{"formula": "rocksalt TiN", "sg": "Fm-3m, no. 225", "case": "-0.75% biaxial strain in the (001) plane", "xc": "GGA-PBEsol", "crystallographic density Dx [g cm⁻³]": 5.587, "average nearest-neighbor distance ⟨dNN⟩ [Å]": 2.087, "shortest Ti nearest-neighbour distance [Å]": 2.087, "longest Ti bond length in the first coordination shell [Å]": 2.111, "strain along the (001) plane normal [%]": 0.351, "lab value": "unstrained TiN (Fm-3m): density 5.43 g/cm³ (theoretical (fully dense) value)"}
{"formula": "hexagonal Ga1 Hg2", "sg": "P-62m, no. 189", "xc": "GGA-PBE", "volume per atom [Å³/atom]": 24.6}
{"formula": "LuScSi2O7", "sg": "C2/c", "xc": "mBJ", "remark": "doubtful", "CBM effective mass [mₑ]": 8.49}
{"formula": "monoclinic Hf1 N3 Ta2", "sg": "P2/m, no. 10", "xc": "SCAN", "remark": "doubtful: it includes the strain energy of another functional's geometry", "ΔEf [eV per atom]": -1.26}
{"formula": "cubic Co1 Ti1", "sg": "Pm-3m, no. 221", "xc": "rSCAN", "remark": "doubtful", "magnetic moment [μB per atom]": 0.45}
{"formula": "rhombohedral Ag1 N1 O3", "sg": "R-3c, no. 167", "xc": "GGA-PBEsol", "volume per atom [Å³/atom]": 12.7, "lab value": "Ag1 N1 O3 (Pbca): volume 12.97 Å³/atom (diffraction)"}
{"formula": "BeCdNCl", "sg": "P3m1", "xc": "LDA", "mh* (harmonic average over directions) [mₑ]": 0.460}
{"formula": "trigonal ordered Hg0.25Zn0.75S", "sg": "P3m1, no. 156", "case": "+1.5% biaxial strain in the (0001) plane", "xc": "GGA-PBEsol", "mh* (harmonic average over directions) [mₑ]": 0.348}
{"formula": "orthorhombic B3 Ni4", "sg": "Pnma, no. 62", "case": "-3% biaxial strain in the (001) plane", "xc": "r²SCAN", "longest Ni bond length in the first coordination shell [Å]": 2.653, "strain along the (001) plane normal [%]": 3.164}
{"formula": "tetragonal Cu2 Hf1 Se4 Zn1", "sg": "I-4, no. 82", "case": "-1% uniaxial strain along [001]", "xc": "MACE-MPA-0 (machine-learned potential)", "strain energy [meV atom⁻¹]": 0.236, "longitudinal stress in uniaxial tension (+) or compression (−) [GPa]": -0.316}
{"formula": "Ba2La2MnO6", "sg": "I4/mmm", "case": "-1% uniaxial strain along [110]", "xc": "PW91", "magnetic moment [μB per atom]": 0.37}
{"formula": "S5 Se1 Sn2 Zr1", "case": "atomically thin sheet, on the lattice of Sn2GeS5Se", "xc": "GGA-PBE", "remark": "doubtful", "CBM effective mass [mₑ]": 0.37}
{"formula": "α-quartz GeO2", "sg": "P3221", "case": "-1.5% uniaxial strain along [1-100]", "xc": "WC", "calculated energy band gap [eV]": 2.93, "lab value": "unstrained GeO2 (hexagonal, quartz type, P3121): band gap 6.6 eV"}
{"formula": "rhombohedral ordered Ge0.2Sn0.8C", "sg": "R3m, no. 160", "xc": "LDA", "volume per atom [Å³/atom]": 15.8}
{"formula": "InGa5P3As3", "sg": "Pm", "case": "-4.5% uniaxial strain along [100]", "xc": "GGA-PBEsol", "longest Ga bond length in the first coordination shell [Å]": 2.457, "average strain perpendicular to the loading direction [%]": 1.174}
{"formula": "orthorhombic Hf1 O6 Sr2 Zr1", "sg": "Amm2, no. 38", "xc": "GGA-PBEsol", "CBM effective mass [mₑ]": 0.59}
{"formula": "Ge2Sb2SeTe4", "sg": "Cm", "xc": "PET-OMat-S (machine-learned potential)", "remark": "without LO-TO splitting", "ω_max(Γ) [cm^-1]": 162}
{"formula": "orthorhombic Si1 Ti1", "sg": "Cmmm, no. 65", "case": "+3% biaxial strain in the (001) plane", "xc": "LDA", "lattice constant a [Å]": 3.695, "unit-cell parameter b [Å]": 4.210, "c-axis length [Å]": 3.672, "crystallographic density Dx [g cm⁻³]": 4.417, "average nearest-neighbor distance ⟨dNN⟩ [Å]": 2.604, "shortest Si nearest-neighbour distance [Å]": 2.604, "lab value": "unstrained Si1 Ti1 (orthorhombic, Pnma): density 4.34 g/cm³ (printed as specific gravity)"}
{"formula": "trigonal ordered InSe0.75S0.25", "sg": "P3m1, no. 156", "xc": "rev-vdW-DF2", "remark": "doubtful: the gap is so narrow that the bands may be inverted", "CBM effective mass [mₑ]": 0.06}
{"formula": "orthorhombic ordered Sn0.5Ge0.25Si0.25", "sg": "Pmm2, no. 25", "case": "+1.5% biaxial strain in the (001) plane", "xc": "TPSS", "calculated energy band gap [eV]": 0.00}
{"formula": "tetragonal Ba2 O9 Sr1 Ti3", "sg": "P4mm, no. 99", "case": "+1% biaxial strain in the (100) plane", "xc": "GGA-PBE", "c-axis length [Å]": 12.56, "crystallographic density Dx [g cm⁻³]": 5.418, "average nearest-neighbor distance ⟨dNN⟩ [Å]": 2.083, "shortest Sr nearest-neighbour distance [Å]": 2.678, "longest Sr bond length in the first coordination shell [Å]": 2.977, "strain along the (100) plane normal [%]": -0.690}
{"formula": "ZrSiN2", "sg": "P4/mmm", "xc": "PET-MAD-S 1.6 (machine-learned potential)", "C44 [GPa]": 61.70, "VRH Poisson's ratio": 0.287, "longitudinal sound speed in the polycrystalline material [km s⁻¹]": 7.809, "transverse acoustic velocity vT in polycrystalline form [km s⁻¹]": 4.271, "θD from the mean sound velocity [K]": 632.6}
{"formula": "orthorhombic Ba1 Ca1 O6 Zr2", "sg": "Imm2, no. 44", "case": "-1.5% uniaxial strain along [100]", "xc": "GGA-PBE", "lattice constant a [Å]": 5.828, "unit-cell parameter b [Å]": 8.261, "c-axis length [Å]": 5.893, "crystallographic density Dx [g cm⁻³]": 5.336, "average nearest-neighbor distance ⟨dNN⟩ [Å]": 2.187, "shortest O nearest-neighbour distance [Å]": 2.088}
{"formula": "monoclinic Cd3 Pb1 Se4", "sg": "Cm, no. 8", "case": "+2.4% biaxial strain in the (100) plane", "xc": "PW91", "remark": "doubtful: the k-points may have missed a band edge, or a crossing of bands", "CBM effective mass [mₑ]": 0.28}
{"formula": "fct FePt", "xc": "LDA", "DOS near EF (about ±0.2 eV) [states/eV per atom]": 0.716, "avg. Fermi velocity vF [10⁵ m/s]": 4.731, "spin polarization ratio near the Fermi energy [%]": -34.68, "maximum local spin moment [μ_B]": 2.854, "lab value": "ordered moment 2.8 μB (for Fe, by neutron diffraction, on a bulk sample)"}
{"formula": "FeSe", "sg": "Cmme", "case": "-1.2% biaxial strain in the (001) plane", "xc": "rev-vdW-DF2", "lattice constant a [Å]": 5.025, "unit-cell parameter b [Å]": 5.117, "c-axis length [Å]": 5.628, "crystallographic density Dx [g cm⁻³]": 6.188, "average nearest-neighbor distance ⟨dNN⟩ [Å]": 2.329, "shortest Se nearest-neighbour distance [Å]": 2.329, "lab value": "FeSe (Cmme): a = 5.309, b = 5.331, c = 5.487 Å (50 K, neutron powder diffraction, on the paper's own axes); unstrained FeSe (P4/nmm): density 6.7 g/cm³ (300 K)"}
{"formula": "rhombohedral Co3 Ni1 Si4", "sg": "R3, no. 146", "case": "+1% biaxial strain in the (11-20) plane", "xc": "PET-OMAD-S (machine-learned potential)", "strain energy [meV atom⁻¹]": 2.624, "⟨σ∥⟩ (tension positive) [GPa]": 3.897}
{"formula": "cubic Mn1 Ni7 O8", "sg": "Fm-3m, no. 225", "xc": "PBE+U", "lattice constant a [Å]": 8.495}
{"formula": "orthorhombic ordered Ge0.125Si0.875", "sg": "Pmm2, no. 25", "xc": "GGA-PBE", "mh* (harmonic average over directions) [mₑ]": 0.208}
{"formula": "Bi1 Br4 Li1", "case": "atomically thin sheet, +1% biaxial strain in its plane", "xc": "LDA", "electron affinity χ [eV]": 4.99}
{"formula": "hexagonal ordered W0.5Mo0.5Co3", "sg": "P-6m2, no. 187", "xc": "TPSS", "calculated energy band gap [eV]": 0.00}
{"formula": "monoclinic Al1 La2 Lu1 O6", "sg": "C2/m, no. 12", "xc": "GGA-PBEsol", "CBM effective mass [mₑ]": 1.07}